DFT results

With r2SCAN, we obtain for AlN (F-43m) a mean atomic volume of 10 Å3/atom. Experimentally, AlN (P63mc) has a volume of 10.43 Å³/atom (diffraction).
Calculations on Ga2Al2As3P (Fmm2) with PW91 yield a mean atomic volume of 23 Å3/atom.
Calculations on BiSb3 (R3m) with PBEsol yield a mean atomic volume of 31 Å3/atom.
Calculations on Al2AsP (P4/mmm) with PBEsol yield a mean atomic volume of 17 Å3/atom.
With rVV10, we obtain for Sb2Ge2Se5 (P-3m1) a mean atomic volume of 26 Å3/atom.
With r2SCAN+rVV10, we obtain for ilmenite MgTiO3 a mean atomic volume of 10 Å3/atom. As measured, it has a volume of 10.25 Å³/atom (diffraction).
Calculations on cubic SrSnO3 (Pm-3m) with rigid-ion Morse (force field) yield a mean atomic volume of 13 Å3/atom. In experiments on SrSnO3 (Pnma), the volume is 13.07 Å³/atom (diffraction).
With r2SCAN, we obtain for Hf2N2O (C2/m) a mean atomic volume of 12 Å3/atom.
Calculations on Sc2Ge2S5 (P-3m1) with r2SCAN+rVV10 yield a mean atomic volume of 21 Å3/atom.
Calculations on Si3Ge9N16 (P1) with LDA yield a mean atomic volume of 12 Å3/atom.
Calculations on TaNb3Si4C8 (I-4m2) with PBEsol yield a mean atomic volume of 12 Å3/atom.
Calculations on AlGa5N6 (P31m) with PBEsol yield a mean atomic volume of 11 Å3/atom.
With r2SCAN+D3(BJ), we obtain for In3Al3SbP2As3 (P31m) a mean atomic volume of 25 Å3/atom.
Calculations on TiGe3O8 (P3m1) with MACE-MPA-0 (machine-learned potential) yield a mean atomic volume of 22 Å3/atom.
Calculations on GaAlPSb (P3m1) with PBEsol yield a mean atomic volume of 25 Å3/atom.
With PET-MAD-S 1.6 (machine-learned potential), we obtain for arsenopyrite (FeAsS) a mean atomic volume of 14 Å3/atom. In the lab, it shows a volume of 14.62 Å³/atom (diffraction).